Simulation summary

derived from HSE06 and from r²SCAN's bands fitted to HSE06's (with spin-orbit coupling) predicts that tetragonal potassium tantalum tungsten nitride (KTaWN$_4$) (I-4, #82) (temperature: 300, bands: hse06, carriers: holes, doping: 19) has a theoretical band gap including spin-orbit coupling of 2.65 eV.
r²SCAN's bands with HSE06's correction to the gap (with spin-orbit coupling) gives pyrite-type MgSe$_2$ (temperature: 300, carriers: holes, doping: 19) a theoretical band gap including spin-orbit coupling of 2.63 eV.
r²SCAN's bands with HSE06's correction to the gap (with spin-orbit coupling) predicts that cinnabar HgTe (P3$_1$21, #152) (temperature: 300, carriers: electrons, doping: 19) has a theoretical band gap including spin-orbit coupling of 0.91 eV. Measurements on HgTe (phase not stated) find a band gap of 0.0 eV (zero-gap material).
derived from HSE06 and from r²SCAN's bands with HSE06's correction to the gap (with spin-orbit coupling) predicts that hexagonal silver chloride (AgCl) (P6$_3$/mmc, #194) (temperature: 300, carriers: holes, doping: 19) has a theoretical band gap including spin-orbit coupling of 2.32 eV. Measurements on AgCl (Fm-3m) find a band gap of 3.0 eV.
derived from HSE06 and from r²SCAN's bands with HSE06's correction to the gap (with spin-orbit coupling) gives tetragonal MgBeGeSe$_4$ (I-4, #82) (temperature: 300, carriers: holes, doping: 19) a theoretical band gap including spin-orbit coupling of 2.48 eV.
HSE06 predicts that monoclinic lead titanium oxide (Pb$_3$TiO$_6$) (Pm, #6) has a theoretical band gap including spin-orbit coupling of 2.14 eV.
HSE06 gives orthorhombic potassium hafnium titanium oxide (K$_6$HfTi$_2$O$_9$) (Amm2, #38) a theoretical band gap including spin-orbit coupling of 5.31 eV.
r²SCAN's bands with HSE06's correction to the gap (with spin-orbit coupling) gives trigonal Sc$_2$O$_2$S (P-3m1, #164) (temperature: 300, carriers: holes, doping: 19) a theoretical band gap including spin-orbit coupling of 3.16 eV.
HSE06, changed by as much as spin-orbit coupling changes PBE's predicts that rhombohedral double perovskite Ba$_2$BiTaO$_6$ (gap: HSE06, wavelength: 589, thickness: 500) has a theoretical band gap including spin-orbit coupling of 3.05 eV. In experiments on Ba2BiTaO6 (R-3), the band gap is 3.2 eV (film, 40 nm, optical absorption).
HSE06, changed by as much as spin-orbit coupling changes PBE's gives chalcopyrite InGaP$_2$ (I-42d, #122) (gap: HSE06, wavelength: 1550, thickness: 500) a theoretical band gap including spin-orbit coupling of 2.02 eV. Measurements on InGaP2 (phase not stated) find a band gap of 1.83 eV (p-type).
derived from HSE06 and from r²SCAN's bands fitted to HSE06's (with spin-orbit coupling) gives orthorhombic Ga$_9$As$_7$S$_2$Cl$_2$ (Imm2, #44) (temperature: 300, bands: hse06, carriers: electrons, doping: 19) a theoretical band gap including spin-orbit coupling of 1.44 eV.
HSE06, changed by as much as spin-orbit coupling changes PBE's gives TlAcTe2 (R-3m) (gap: HSE06, wavelength: 589, thickness: 500) a theoretical band gap including spin-orbit coupling of 1.60 eV.
HSE06, changed by as much as spin-orbit coupling changes PBE's gives sperrylite (PtAs$_2$) (gap: HSE06, wavelength: 589, thickness: 500) a theoretical band gap including spin-orbit coupling of 0.64 eV. When it is measured, the band gap is 0.8 eV (polycrystal, thermal gap, approximate, sintered sample, from 700-1000 K data, resistivity vs temperature).
HSE06 predicts that rhombohedral K$_7$Nb$_6$SbO$_{21}$ (R-3m, #166) has a theoretical band gap including spin-orbit coupling of 3.08 eV.
r²SCAN's bands with HSE06's correction to the gap (with spin-orbit coupling) gives BaSrBiTaO6 (P21) (temperature: 300, carriers: holes, doping: 19) a theoretical band gap including spin-orbit coupling of 3.51 eV.
r²SCAN's bands with HSE06's correction to the gap (with spin-orbit coupling) gives CuAu-ordered CuAlSe$_2$ (P-4m2, #115) (temperature: 300, carriers: holes, doping: 19) a theoretical band gap including spin-orbit coupling of 1.87 eV. Experimentally, CuAlSe2 (chalcopyrite, I-42d) has a band gap of 2.7 eV (direct).
derived from HSE06 and from r²SCAN's bands fitted to HSE06's (with spin-orbit coupling) predicts that MgZnO2 (Pmc21) (temperature: 300, bands: hse06, carriers: holes, doping: 19) has a theoretical band gap including spin-orbit coupling of 3.84 eV. As measured, MgZnO2 (alloy, P63mc) has a band gap of 4.5 eV (film).
r²SCAN's bands with HSE06's correction to the gap (with spin-orbit coupling) gives tetragonal NaZnPS$_4$ (I-4, #82) a theoretical band gap including spin-orbit coupling of 4.28 eV.
derived from HSE06 and from r²SCAN's bands fitted to HSE06's (with spin-orbit coupling) gives zinc-blende CdS (F-43m) a theoretical band gap including spin-orbit coupling of 2.08 eV. Experimentally, it has a band gap of 2.42 eV (sphalerite, 298 K).
derived from HSE06 and from r²SCAN's bands fitted to HSE06's (with spin-orbit coupling) gives hexagonal lithium beryllium oxide (Li$_6$BeO$_4$) (P6$_3$mc, #186) (temperature: 300, bands: hse06, carriers: holes, doping: 19) a theoretical band gap including spin-orbit coupling of 6.79 eV.
derived from HSE06 and from r²SCAN's bands with HSE06's correction to the gap (with spin-orbit coupling) gives rhombohedral cesium rubidium tin oxide (CsRbSn$_2$O$_3$) (R-3m, #166) (temperature: 300, carriers: holes, doping: 19) a theoretical band gap including spin-orbit coupling of 1.74 eV.
r²SCAN's bands with HSE06's correction to the gap (with spin-orbit coupling) predicts that hexagonal magnesium selenide (MgSe) (P6$_3$/mmc, #194) (temperature: 300, carriers: holes, doping: 19) has a theoretical band gap including spin-orbit coupling of 2.89 eV. As measured, MgSe (zincblende, F-43m) has a band gap of 4.0 eV.
HSE06, changed by as much as spin-orbit coupling changes PBE's predicts that tetragonal YBi$_2$O$_4$Cl (P4/mmm, #123) (gap: HSE06, wavelength: 589, thickness: 500) has a theoretical band gap including spin-orbit coupling of 2.24 eV. As measured, YBi2O4Cl (P4/mmm) has a band gap of 2.5 eV (powder, diffuse reflectance).
r²SCAN's bands with HSE06's correction to the gap (with spin-orbit coupling) gives trigonal Sm$_2$O$_2$S (P-3m1, #164) (remark: 4f levels left out) a theoretical band gap including spin-orbit coupling of 3.89 eV.